Computed values

DFT (PBE) gives a sheet of CoSb2Te4 a net magnetic moment μ of 0.15 μB/atom.

DFT-LDA gives NiCo₅Fe₆ (Pmmm) (+1.6% uniaxial strain along [010]) a net magnetic moment μ of 2.13 μB/atom.

DFT (PBEsol) predicts that cuprous chromite (C2/m) (+1% biaxial strain in the (001) plane, other dimensions held) has a net magnetic moment μ of 0.00 μB/atom.

DFT-LDA gives Mn2SnMoO7 (Cm) (+1% biaxial strain in the (001) plane) a net magnetic moment μ of 0.91 μB/atom.

DFT (PBE) gives PtVSi (F4̄3m) a net magnetic moment μ of 0.33 μB/atom.

PBE+U gives NiLiNaF₄ (P4₁22) a net magnetic moment μ of 0.29 μB/atom.

r2SCAN meta-GGA predicts that manganese antimonate (P321) has a net magnetic moment μ of 0.18 μB/atom. Experimentally, it has a saturation moment per atom of 0.5444 μB (trigonal chiral layered, powder, in a saturating field, 2.4 K, pulsed-field magnetisation).

DFT-LDA gives CrPb (P63/mmc) (remark: not the ground state) a net magnetic moment μ of 1.75 μB/atom.

WC gives Pt₆FeMn (P4/mmm) a net magnetic moment μ of 1.09 μB/atom.

DFT (PBE) gives Mn₃LaSi₂ (P6/mmm) (spins ferromagnetic) a net magnetic moment μ of 0.90 μB/atom.

DFT-LDA gives Mn3AlC (Pm-3m) a net magnetic moment μ of 0.69 μB/atom. In the lab, it shows a saturation moment per atom of 0.75 μB (cubic perovskite).

r2SCAN meta-GGA predicts that SnRuBa₂O₆ (P4/mmm) (remark: doubtful) has a net magnetic moment μ of 0.20 μB/atom.

DFT (PBEsol) predicts that pyrophanite (manganese titanate) (R3̄) (+2% uniaxial strain along [0001]) has a net magnetic moment μ of 0.00 μB/atom.

r2SCAN meta-GGA gives InCo₆BiN₂ (P4/mmm) a net magnetic moment μ of 0.63 μB/atom.

DFT (PBE) gives Fe₃Pd₂ (R3̄m) a net magnetic moment μ of 1.82 μB/atom.

DFT-LDA gives Ni₃FeB₂ (Fmm2) (+2% uniaxial strain along [010]) (remark: not the ground state) a net magnetic moment μ of 0.28 μB/atom.

DFT-LDA predicts that TiHf2NbO8 (Pmmm) (+2.4% biaxial strain in the (100) plane) (remark: doubtful: the smearing may have much effect on the result) has a net magnetic moment μ of 0.00 μB/atom.

DFT-LDA gives manganese telluride (F4̄3m) (at 3 GPa) a net magnetic moment μ of 2.09 μB/atom.

DFT (PBEsol) predicts that Bi2FeAlO6 (P4/mmm) (at 1.5 GPa) (remark: doubtful) has a net magnetic moment μ of 0.23 μB/atom.

WC predicts that SrRuO3 (I4/mcm) (+2.4% uniaxial strain along [100]) has a net magnetic moment μ of 0.34 μB/atom. As measured, unstrained SrRuO3 (perovskite) has a saturation moment per atom of 0.32 μB (approximate, ground state).

WC predicts that NiCdSi₂O₆ (C2/c) has a net magnetic moment μ of 0.20 μB/atom.

r2SCAN meta-GGA gives WVO4 (Cmmm) (spins alternating (110) planes) a net magnetic moment μ of 0.00 μB/atom.

DFT (PBE) gives NiCuPt (F4̄3m) a net magnetic moment μ of 0.31 μB/atom.

DFT (PBEsol) predicts that SnNi₃ (R3̄m) has a net magnetic moment μ of 0.26 μB/atom.